Calculated properties

Compound  Space group  Case  Functional  Result  expt.
Al6GaIn5O18  #162  -  hybrid DFT (HSE06)  ΔEf -2.38 eV atom⁻¹  -
InAgS2  #8  -  DFT (r2SCAN)  D_calc 5.36 g cm⁻³; atomization energy per atom 3.31 eV atom⁻¹  InAgS2 (chalcopyrite, I-42d): density 5 g/cm³ (low-temperature form)
VFeTm4O10  #1  -  r²SCAN+U  elastic shear modulus 84 GPa; E 214 GPa  -
IrLuO4  #65  spin polarisation off  DFT (r2SCAN)  mean atomic volume 12.3 Å^3/atom  -
Cr3Ni3Pd  Pbcm  -  DFT (r2SCAN)  maximum atomic magnetic moment μ_max 2.90 Bohr magnetons; magnetisation μ0M 0.00 T; absolute DOS spin polarization at EF 0.00 %  -
BeMn3B16  #10  -  DFT (r2SCAN)  elastic shear modulus 234 GPa; E 539 GPa  -
D1a Ni4W  -  -  DFT (r2SCAN)  mean atomic volume 11.3 Å^3/atom  volume 11.67 Å³/atom (diffraction)
BaTeO6S  #4  -  DFT (r2SCAN)  net magnetization 0.00 μB per atom  -
Y5N4  C2/m  -  DFT (r2SCAN)  mean atomic volume 16.6 Å^3/atom  -
Zn3TeO6  R3  -  r²SCANh  net magnetization 0.00 μB per atom  -
Ni3SiO5  #148  -  r²SCAN+U  incompressibility 114 GPa  -
Ni3GeS5  #63  -  r²SCAN+rVV10  net magnetization 0.00 μB per atom  -